{"compound": "Sc3Cu2Zn3", "space_group": "P-62m", "method": "PBEsol", "cell volume per atom [Å³ per atom]": 16.7}
{"compound": "Ca3Mg2Cu2As4", "space_group": "P-3m1", "method": "HSE06", "cell volume per atom [Å³ per atom]": 21.5}
{"compound": "Li3PO4 (trilithium phosphate)", "space_group": "P-43m", "method": "LAK", "cell volume per atom [Å³ per atom]": 15.2, "expt.": "Li3PO4 (Pnma): volume 9.93 Å³/atom (diffraction)"}
{"compound": "Cu2GeS3 (copper germanium sulphide)", "space_group": "Imm2", "method": "HSEsol", "cell volume per atom [Å³ per atom]": 18.0}
{"compound": "Cs2FCl", "space_group": "R-3m", "method": "r2SCAN", "cell volume per atom [Å³ per atom]": 34.1}
{"compound": "BaCrNiAs2", "space_group": "I-4m2", "system": "+2.4% biaxial strain parallel to (100)", "method": "PET-OMat-S (machine-learned potential)", "cell volume per atom [Å³ per atom]": 21.7}
{"compound": "H4PbNCl3", "space_group": "R3", "method": "r2SCAN+SOC", "cell volume per atom [Å³ per atom]": 19.5}
{"compound": "wurtzite MgTe", "space_group": "P63mc", "method": "TM", "cell volume per atom [Å³ per atom]": 33.2, "expt.": "volume 33.00 Å³/atom (diffraction)"}
{"compound": "Li2Ga2STe3", "space_group": "C2", "method": "MACE-MPA-0 (machine-learned potential)", "cell volume per atom [Å³ per atom]": 27.7}
{"compound": "ZrTiAg", "space_group": "I4mm", "system": "uniaxially strained by -2% along [100]", "method": "PET-OMat-S (machine-learned potential)", "cell volume per atom [Å³ per atom]": 19.2}
{"compound": "Rb2Ca2SbBi", "space_group": "P4mm", "system": "uniaxially strained by +1.5% along [100]", "method": "r2SCAN", "cell volume per atom [Å³ per atom]": 42.4}
{"compound": "CaPtSiGe2", "space_group": "I4mm", "method": "PBEsol", "cell volume per atom [Å³ per atom]": 18.8}
{"compound": "VPtGe", "space_group": "P21/m", "method": "vdW-DF-cx", "cell volume per atom [Å³ per atom]": 14.6}
{"compound": "MnAlSn", "space_group": "Pnma", "method": "r2SCAN", "cell volume per atom [Å³ per atom]": 15.3}
{"compound": "In4NP3", "space_group": "Cm", "method": "r2SCAN", "cell volume per atom [Å³ per atom]": 22.9}
{"compound": "LaZrAs2", "space_group": "R-3m", "method": "PBEsol", "cell volume per atom [Å³ per atom]": 23.4}
{"compound": "ordered Si0.5Sn0.25Ge0.25", "space_group": "Cc", "method": "LDA", "cell volume per atom [Å³ per atom]": 23.0}
{"compound": "In2Al4N3As3", "space_group": "P3m1", "method": "PBEsol", "cell volume per atom [Å³ per atom]": 17.7}
{"compound": "V2CrMo2", "space_group": "I4mm", "method": "r2SCAN+rVV10", "cell volume per atom [Å³ per atom]": 13.6}
{"compound": "MnRh2Al3", "space_group": "P4/mmm", "system": "-1.5% biaxial strain parallel to (001)", "method": "r2SCAN", "cell volume per atom [Å³ per atom]": 13.2}
{"compound": "TiAgZnSn", "space_group": "P4mm", "method": "PBEsol", "cell volume per atom [Å³ per atom]": 17.4}
{"compound": "Ag2Al2SeS3", "space_group": "C2", "method": "r2SCAN", "cell volume per atom [Å³ per atom]": 22.0}
{"compound": "NiSn", "space_group": "P63/mmc", "system": "uniaxially strained by -1.5% along [0001]", "method": "r2SCAN", "cell volume per atom [Å³ per atom]": 16.9, "expt.": "unstrained NiSn (P63/mmc): volume 18.18 Å³/atom (diffraction)"}
{"compound": "Ti3Ta2NbMn3Ru3", "space_group": "Cmm2", "method": "PET-OMat-S (machine-learned potential)", "cell volume per atom [Å³ per atom]": 14.6}
{"compound": "Sr4Au4As3P", "space_group": "Imm2", "system": "-0.5% biaxial strain parallel to (001)", "method": "r2SCAN", "cell volume per atom [Å³ per atom]": 25.9}
{"compound": "Ca2PtO4", "space_group": "Cmmm", "method": "r2SCAN", "cell volume per atom [Å³ per atom]": 14.4}
{"compound": "ScAgSeTe", "space_group": "R-3m", "system": "at 0.5 gigapascals", "method": "PBEsol", "cell volume per atom [Å³ per atom]": 23.6}
{"compound": "ilmenite-type CuVO3", "space_group": "R-3", "method": "BLYP", "cell volume per atom [Å³ per atom]": 10.8}
{"compound": "TaPt3", "space_group": "Pm-3m", "method": "PBEsol", "cell volume per atom [Å³ per atom]": 15.4, "expt.": "TaPt3 (Pmmn): volume 15.39 Å³/atom (diffraction)"}
{"compound": "Sc2SbS", "space_group": "C2/m", "method": "MS1", "cell volume per atom [Å³ per atom]": 21.4}
{"compound": "Ba2MgInZn2Ga4", "space_group": "C222", "method": "PBEsol+D3(BJ)", "cell volume per atom [Å³ per atom]": 21.9}
{"compound": "Ca2P2O7 (dicalcium pyrophosphate)", "space_group": "C2/m", "method": "BEEF-vdW", "cell volume per atom [Å³ per atom]": 13.6, "expt.": "Ca2P2O7 (P41): volume 12.27 Å³/atom (diffraction)"}